Simulation summary

At the optB88-vdW level, orthorhombic AuO2 in Fmmm, No. 69 (Fmmm form 1 as input geometry) shows a cell volume per atom of 16 A^3/atom.
According to LDA, FeCoPt in C2/m (+3% biaxial strain in the (100) plane, other dimensions held) has an average DOS within approximately ±0.2 eV of the Fermi level of 1.022 states/eV per atom, a spin polarisation in the vicinity of the Fermi level of -60.71 %, a maximum site-projected spin moment of 2.771 Bohr magnetons, a ΔE vs. the undeformed cell of 34.47 meV/atom and a half-trace of the in-plane stress tensor (compression negative) of 14.47 GPa.
According to PBE, orthorhombic Ba2Ge in Pnma, No. 62 has a cell volume per atom of 40 A^3/atom. As measured, it has a volume of 38.42 Å³/atom (diffraction).
According to Tersoff (force field), 14H-SiC ((0001) plane strained biaxially by +3%, remaining dimensions unchanged) has a ΔE vs. the undeformed cell of 32.58 meV/atom and a half-trace of the in-plane stress tensor (compression negative) of 16.18 GPa.
At the PBE level, cubic SnS2 in Fd-3m, No. 227 ((001) plane strained biaxially by +1%, remaining dimensions unchanged) shows a mean nearest-neighbour (NN) spacing of 2.604 Å, a minimum distance from S to its nearest neighbors of 2.604 Å and a maximum first-shell bond length around sulfur of 2.615 Å.
According to PBEsol, Sr2ZnN2 in I4/mmm (-2% biaxial strain in the (100) plane) has a theoretical band gap of 0.7 eV.
At the r2SCAN level, wurtzite AlAs in P63mc shows a Debye temperature from elastic constants of 402.0 K. Experimentally, AlAs (cubic, F-43m) has a Debye temperature of 417 K (300 K).
According to PBEsol, trigonal Hf3Nb3C4 in P3m1, No. 156 (under 2.5 GPa pressure) has a cell volume per atom of 14 A^3/atom.
According to rev-vdW-DF2, orthorhombic SnGeSeTe in Pmn21, No. 31 has a theoretical minimum direct band gap of 0.524 eV.
At the PBEsol level, trigonal Ga5AlP4As2 in P3m1, No. 156 (under uniaxial strain of +1.6% in the [11-20] direction) (remark: doubtful: the result may have an error that comes from the set-up or the analysis) shows an electron effective mass m* of 0.21 mₑ.
At the PBEsol level, hexagonal BiF3 in P63/mmc, No. 194 shows a total energy with respect to the Pnma structure of 41.95 meV/atom.
According to r2SCAN+rVV10, In8TeSSe6 in P3m1 has a cell volume per atom of 30 A^3/atom.
At the PBE level, rhombohedral Li2MgSnGe2 in R3m, No. 160 ((0001)-plane biaxial strain: +0.8%) shows a unit cell dimension a of 4.536 Å, a lattice constant c of 21.98 Å, a mass density of 3.843 g/cc, a mean nearest-neighbour (NN) spacing of 2.687 Å, a minimum distance from Sn to its nearest neighbors of 2.680 Å and a maximum first-shell bond length around tin of 3.324 Å.
According to LDA, trigonal GaAlNAs in P3m1, No. 156 (remark: doubtful: differences from other cells or methods may come from unequal k-meshes, smearings or other settings; without LO-TO splitting) has a highest optical phonon frequency at Γ of 545 cm⁻¹.
At the HSE06@PBE level, rhombohedral Zr3Si3N8 in R3, No. 146 ((0001)-plane biaxial strain: -3%) shows a theoretical minimum direct band gap of 4.018 eV.
According to PBE, PbSc2ZrO6 in I-42m (remark: doubtful: it includes the strain energy of another functional's geometry) has a heat of formation of -2.8 eV atom⁻¹.
According to PBE+D3(BJ), monoclinic TaVSe5 in Pm, No. 6 ((001)-plane biaxial strain: -1%) has a ΔE vs. the undeformed cell of 0.731 meV/atom and a half-trace of the in-plane stress tensor (compression negative) of -0.392 GPa.
According to GW (G0W0 from PBE), tetragonal MgHgCl4 in P-4m2, No. 115 has a theoretical minimum direct band gap of 4.283 eV.
At the HSE06 level, wurtzite CdSe ((0001)-plane biaxial strain: +1.5%) shows a theoretical band gap of 1.6 eV. Experimentally, unstrained CdSe (P63mc) has a band gap of 1.7 eV (300 K).
At the MACE-MPA-0 (machine-learned potential) level, cubic K2TaBiO6 in Fm-3m, No. 225 shows an incompressibility of 121 GPa.
At the PBEsol level, monoclinic LiAsSe2 in C2/m, No. 12 shows a Debye temperature from elastic constants of 240.2 K.
According to r2SCAN, a free-standing 2D crystal of MoSeTe has an in-plane ⟨Y2D⟩ of 90.98 N/m.
At the PBE level, Ir2CoNi5Si8 in Pm (+1.5% biaxial strain in the (001) plane) shows an average DOS within approximately ±0.4 eV of the Fermi level of 0.330 states/eV per atom, a ΔE vs. the undeformed cell of 4.975 meV/atom and a half-trace of the in-plane stress tensor (compression negative) of 4.211 GPa.
According to PBE, In2GaP3 in Cm has an electron effective mass m* of 0.07 mₑ.
At the BLYP level, monoclinic Ta4NbWCN5 in Pm, No. 6 (+2.25% strain along the [010] axis, no transverse cell relaxation) shows an average DOS within approximately ±0.4 eV of the Fermi level of 0.163 states/eV per atom.
At the rigid-ion Morse (force field) level, Ba2ZrSnO6 in P4/mmm shows a cell volume per atom of 14 A^3/atom.
According to TPSS, cubic Mo in Fm-3m, No. 225 (remark: doubtful: the cell is unstable against strain in DFT) has a stiffness matrix element C11 of 120.7 GPa, a stiffness matrix element C12 of 318.9 GPa and a stiffness matrix element C44 of -2.77 GPa.
At the r2SCAN level, zinc-blende SiGe shows a cell volume per atom of 21 A^3/atom.
At the PBEsol level, rhombohedral GaAl in R-3m, No. 166 shows a mass density of 4.731 g/cc, a mean nearest-neighbour (NN) spacing of 2.879 Å, a unit cell dimension a of 2.879 Å, a lattice constant c of 14.19 Å and a min. NN distance for Ga of 2.879 Å.
According to PBE, LuTiO3Cl in C2/m (+1.6% biaxial strain in the (010) plane) has a unit cell dimension a of 10.09 Å, a lattice constant b of 3.798 Å, a lattice constant c of 9.774 Å, a mass density of 5.651 g/cc, a mean nearest-neighbour (NN) spacing of 2.087 Å and a minimum distance from Lu to its nearest neighbors of 2.137 Å.
At the LDA level, zinc-blende ZnS in F-43m (remark: without LO-TO splitting) shows a highest optical phonon frequency at Γ of 295 cm⁻¹. Measurements on it find a highest zone-centre phonon of 277 cm⁻¹ (Raman scattering at room temperature).
According to PBEsol+SOC, tetragonal SnGe in I-4m2, No. 119 has an average DOS within approximately ±0.2 eV of the Fermi level of 0.426 states/eV per atom.